[r²SCAN] tantalum vanadium carbide (TaV3C4) (space group Pm-3m, #221): lowest ω_opt(Γ) (< 0 if imaginary) = 189.6 cm-1
[PBEsol] Si7C (space group Amm2, #38): a-axis lattice constant = 3.629 Å, b-axis length = 7.358 Å, lattice constant c = 10.35 Å, ρ = 2.507 g/cm^3, mean nearest-neighbour (NN) spacing = 2.137 Å, min. Si–1NN distance = 1.982 Å
[PBEsol] yttrium ruthenium oxide (YRuO3) (space group Pnma, #62), +2.4% biaxial strain in the (010) plane: lowest ω_opt(Γ) (< 0 if imaginary) = 91.07 cm-1
[HSE06+D3(BJ)] iodyl fluoride (IO2F) (space group Cc, #9), +2% biaxial strain in the (010) plane (remark: doubtful: it relaxed to a cell whose proportions differ from the given one's by over 8%): lowest ω_opt(Γ) (< 0 if imaginary) = 84.84 cm-1
[PBEsol] magnesium oxide (MgO) (space group P3m1, #156) (remark: without LO-TO splitting): highest optical phonon frequency at Γ = 660 cm-1; vs expt.: MgO (rocksalt, Fm-3m): highest zone-centre phonon = 396 cm⁻¹ (single crystal, 300 K, infrared spectroscopic ellipsometry)
[HSE06] InNiSn (space group P4/nmm) (remark: doubtful: it includes the strain energy of another functional's geometry): enthalpy of formation = -0.18 eV per atom
[HSEsol] Zr3Te2 (space group I4/mmm): theoretical band gap = 0.00 eV
[LDA] silver bismuth selenide (Ag3BiSe4) (space group C2/m, #12): enthalpy of formation = -0.10 eV per atom
[PET-OMat-S (machine-learned potential)] Zr-Ta-Fe compound ZrTaFe2 (space group P4/mmm, #123): volume = 15.2 Å^3/atom
[PBEsol] calcium manganese chromium selenide (CaMnCr4Se8) (space group F-43m, #216): lowest ω_opt(Γ) (< 0 if imaginary) = 73.22 cm-1
[r²SCAN] In4AsSb3 (space group Pmm2), +2% biaxial strain in the (001) plane, other dimensions held: mean nearest-neighbour (NN) spacing = 2.785 Å, min. Sb–1NN distance = 2.856 Å, d_max from Sb to its first coordination shell = 2.896 Å
[HSE06] CdAg2GeSe2Te2 (space group Fmm2, #42): theoretical band gap = 0.47 eV
[r2SCAN+D3(BJ)] CuPN2 (space group I-42d), -1.6% biaxial strain in the (110) plane: volume = 9.3 Å^3/atom
[vdW-DF-cx] La2PdIrAl4 (space group Amm2) (remark: doubtful: it includes the strain energy of another functional's geometry): enthalpy of formation = -0.75 eV per atom
[HSE06] B4AsP3 (space group Cm, #8): theoretical band gap = 1.71 eV
[BEEF-vdW] Ti-Al-Sn compound Ti6AlSn (space group P4/mmm, #123): density of electronic states g(E) within roughly 0.2 eV on either side of the Fermi level = 1.167 states/eV per atom
[PET-OMat-S (machine-learned potential)] VMo3N4 (space group P-6m2), +2.4% shear strain between [0001] and [1-100]: strain energy = 4.080 meV/atom, shear stress σs = 5.550 GPa
[r²SCAN] magnesium cadmium oxide (MgCd3O4) (space group P-43m, #215), +1.5% uniaxial strain along [110]: volume = 15.1 Å^3/atom
[rSCAN] ZnCd4S4Te (space group I-4): electron effective mass = 0.14 m_0
[B3LYP+SOC] lutetium iridium fluoride (LuIrF6) (space group R-3, #148): theoretical smallest valence-to-conduction band gap at the same k-point = 4.355 eV
[HISS] Zn3SeC3 (space group P-6m2): volume = 13.1 Å^3/atom
[r²SCAN] HgZn4Se2Te3 (space group R3m), +1.2% uniaxial strain along [11-20]: volume = 27.6 Å^3/atom
[PET-OMat-S (machine-learned potential)] CaPt3Si (space group I4mm): enthalpy of formation = -0.94 eV per atom
[HSE06+D3(BJ)] Re2MoS5Se (space group Cm): theoretical smallest valence-to-conduction band gap at the same k-point = 1.173 eV, hole effective mass mh* harmonically averaged over directions = 1.366 m_0
[PBEsol] Al4Ga3P3As4 (space group R3m, #160): enthalpy of formation = -0.43 eV per atom
[r²SCAN] Zr-Rh-Ni-Cu compound ZrRhNiCu (space group Pmmm, #47), +3% uniaxial strain along [001] (remark: without LO-TO splitting): highest optical phonon frequency at Γ = 226 cm-1
[evGW@r2SCAN] beta-barium hexafluorozirconate, +3% biaxial strain in the (001) plane, other dimensions held: theoretical smallest valence-to-conduction band gap at the same k-point = 11.86 eV
[PBEsol] Mg-Ti-Pd-In compound MgTiPdIn (space group F-43m, #216): enthalpy of formation = -0.35 eV per atom
[TM] magnesium aluminum boride (MgAl2B6) (space group P6/mmm, #191): volume = 8.6 Å^3/atom
[PET-OMat-S (machine-learned potential)] B2 cobalt aluminide (space group Pm-3m, #221): volume = 11.6 Å^3/atom
[PBEsol] strontium platinum oxide (Sr3PtO4) (space group I4/mmm, #139) (remark: doubtful: two programs disagree under PBEsol): enthalpy of formation = -2.21 eV per atom
[r2SCAN+rVV10] Co4N (space group Pm-3m), +2.4% biaxial strain in the (001) plane: volume = 10.4 Å^3/atom